DFT results

Q: What does PBE0@PBE give for GaAlO3 [R3c] (+2.4% biaxial strain in the (0001) plane)?
A: The calculated minimum direct band gap is 5.870 eV.
When GaAlO3 (alloy, R-3c) is measured, the band gap is 6.45 eV (film, XPS energy-loss onset).

Task: estimate the PBE result for an atomically thin sheet of SnSSe.
Answer: E_vac − E_CBM 5.31 eV

Task: estimate the GFN1-xTB (tight binding) result for Nb2W2SSe7 [P3m1] (at 8 GPa).
Answer: N(E) within ~0.4 eV of EF 0.563 states/eV per atom

Task: estimate the PET-MAD-S 1.6+D3(BJ) (machine-learned potential) result for Al2SeS [P-6m2] (P-6m2 order with 33% unlike pairs).
Answer: V/N 23.3 A^3/atom

Q: What does PBEsol give for Cd2Sn2S3Se [Pm]?
A: The mass density is 5.927 g/cm3, the average nearest-neighbor distance is 2.760 Å, the lattice parameter a is 6.826 Å, the unit-cell edge length b is 4.007 Å, the c-axis lattice parameter is 6.939 Å and the conventional unit cell angle β is 109.8 °.

Task: estimate the PBEsol result for BaHfN2 [R3m].
Answer: V/N 19.4 A^3/atom

Task: estimate the r²SCAN+D3(BJ) result for SbB5N6 [P3m1].
Answer: V/N 10.8 A^3/atom

Q: What does SevenNet-0 (machine-learned potential) give for In2GaAlSe6 [P-6m2]?
A: The G_VRH is 6.04 GPa, the E_VRH is 17.48 GPa, the c11 is 63.15 GPa, the c12 is 62.54 GPa, the c13 is 39.87 GPa and the c33 is 77.44 GPa.

Task: estimate the MACE-MPA-0+D3(BJ) (machine-learned potential) result for ScZnInO4 [R3m].
Answer: V/N 12.8 A^3/atom

Q: What does MACE-MPA-0 (machine-learned potential) give for MgZn3O4 [P-4m2] (+1.5% uniaxial strain along [110])?
A: The V/N is 12.4 A^3/atom.

Task: estimate the PET-OMAD-S (machine-learned potential) result for In2GaPSb2 [P3m1].
Answer: minimum optical phonon frequency ω_min at the Γ point (imaginary modes negative) 34.62 cm⁻¹

Q: What does MACE-MPA-0 (machine-learned potential) give for TiPtSSe3 [P3m1] (remark: doubtful: it includes the strain energy of another functional's geometry)?
A: The formation energy per atom is -0.75 eV per atom.

Q: What does PBE give for NbAlN [P4/nmm]?
A: The N(E) within ~0.2 eV of EF is 0.379 states/eV per atom.

Q: What does r2SCAN give for ε-Bi2O3 (+1% biaxial strain in the (100) plane)?
A: The V/N is 18.1 A^3/atom.
In the lab, unstrained Bi2O3 (Pccn) shows a volume of 17.62 Å³/atom (293 K, diffraction).

Task: estimate the PET-OMat-S (machine-learned potential) result for TlBiS2 [R-3m] (+1.5% biaxial strain in the (0001) plane, other dimensions held).
Answer: strain energy 3.638 meV/atom and mean in-plane stress σ∥ (positive = tensile) 1.362 GPa

Q: What does TPSS give for HfTi2VSi4 [Pmm2] (at 2 GPa)?
A: The N(E) within ~0.2 eV of EF is 0.530 states/eV per atom.

Q: What does LDA give for ZrWO5 [I4mm]?
A: The mass density is 4.377 g/cm3, the average nearest-neighbor distance is 1.864 Å, the lattice parameter a is 5.272 Å, the c-axis lattice parameter is 9.694 Å and the average distance from the Zr site to its 5 nearest neighbors is 2.010 Å.

Task: estimate the PBEsol result for NbV3O8 [P2/m].
Answer: formation energy per atom -2.58 eV per atom

Task: estimate the PBEsol result for B2NP [Cm].
Answer: V/N 8.6 A^3/atom

Q: What does revPBE give for alpha-Sn [Fd-3m] (remark: without LO-TO splitting)?
A: The ω_max(Γ) is 171 cm⁻¹.
Experimentally, Sn (diamond cubic (alpha-Sn), Fd-3m) has a highest zone-centre phonon of 198 cm⁻¹ (film, 300 K, Raman spectroscopy).

Q: What does r2SCAN give for Mg2CdZn3O6 [Cm] (-2.25% uniaxial strain along [001])?
A: The longest Cd bond length in the first coordination shell is 2.173 Å and the average strain perpendicular to the loading direction is 0.840 %.

Q: What does LDA give for SrPbZr2O6 [Pmm2] (-0.8% biaxial strain in the (010) plane) (remark: doubtful)?
A: The mh* (harmonic average over directions) is 1.732 mₑ.

Task: estimate the LDA result for VN [Fm-3m].
Answer: DOS at the Fermi level 0.827 states/eV per atom and average Fermi velocity 4.715 10⁵ m/s

Task: estimate the MACE-MPA-0 (machine-learned potential) result for Sn2Zn3O5 [R3m].
Answer: V/N 14.9 A^3/atom

Task: estimate the PET-OMat-S (machine-learned potential) result for MnFeAs [P-62m] (+1% biaxial strain in the (0001) plane).
Answer: V/N 13.2 A^3/atom
Experimentally, unstrained MnFeAs (P-62m) has a volume of 13.38 Å³/atom (diffraction).

Task: estimate the HSE06@PBE result for w-BAs (+2% biaxial strain in the (0001) plane).
Answer: calculated energy band gap 1.70 eV
In experiments on unstrained BAs (F-43m), the band gap is 1.8 eV (approximate value).

Q: What does vdW-DF-cx give for Pd2GeSi [Pmn2_1]?
A: The N(E) within ~0.2 eV of EF is 0.247 states/eV per atom.

Q: What does PBE give for Zn5Se4Te [I-4m2]?
A: The V/N is 24.7 A^3/atom.

Q: What does GW (G₀W₀@PBE) give for alpha-LiAlO2 [R-3m]?
A: The calculated minimum direct band gap is 9.354 eV.

Q: What does PBEsol give for Ga3PAs2 [I-4m2]?
A: The mh* (harmonic average over directions) is 0.120 mₑ.

Q: What does PBE give for AgIn [P4/mmm] (+1% biaxial strain in the (100) plane) (remark: doubtful)?
A: The strain energy is 0.212 meV/atom.

Task: estimate the AM05 result for HfTa2WC4 [R3m].
Answer: calculated energy band gap 0.00 eV